Computed values

hybrid DFT (HSE06) gives HLaS (P-6m2) (lattice parameters set to YSH values) a calculated band gap of 2.78 eV.

DFT (LDA) gives C7H6N4Se (P-1) (remark: doubtful) an electron effective mass m* of 6.47 m_e.

MACE-MPA-0 (machine-learned potential) predicts that Cu5Rh (P2/m) has a lowest optical-branch frequency at the BZ center (negative for an imaginary mode) of 82.61 1/cm.

DFT (r2SCAN) predicts that La4AgS7 (C2/m) (-1.2% biaxial strain in the (010) plane) has a volume per atom of 24.9 Å3/atom.

PBEsol+D3(BJ) gives alpha-mercury sulfide (P = 1 GPa) an electron effective mass m* of 0.72 m_e. In the lab, HgS (zinc blende, F-43m) at ambient pressure shows an electron mass of 0.05 m_e.

DFT-PBEsol predicts that BeMgMn2Te4 (Cm) (uniaxial strain ∥ [010]: +1.5%) has an electron effective mass m* of 3.09 m_e.

DFT (r2SCAN) gives CoCuIrW (F-43m) (P = 6 GPa) a volume per atom of 13.1 Å3/atom.

rev-vdW-DF2 gives beta-SnSe (Cmcm) an incompressibility of 36 GPa. When SnSe (alpha-SnSe, GeS type, orthorhombic Pnma) is measured, the bulk modulus is 31.1 GPa (synchrotron powder XRD in DAC).

PET-OMat-S (machine-learned potential) predicts that GaP3Sb2 (Immm) has a lowest optical-branch frequency at the BZ center (negative for an imaginary mode) of -128.3 1/cm.

hybrid DFT (HSE06) gives As3NaZn4 (P4/mmm) a calculated minimum direct band gap of 0.834 eV.

hybrid DFT (HSE06) predicts that As4Hf5 (I4/m) has a density of states N(E) averaged over approximately E_F ± 0.2 eV of 0.417 states/eV per atom.

DFT (r2SCAN) gives copper zinc silicon sulfide (Ama2) a volume per atom of 17.9 Å3/atom. Measurements on Cu2ZnSiS4 (Pmn21) find a volume of 18.26 Å³/atom (296 K, diffraction).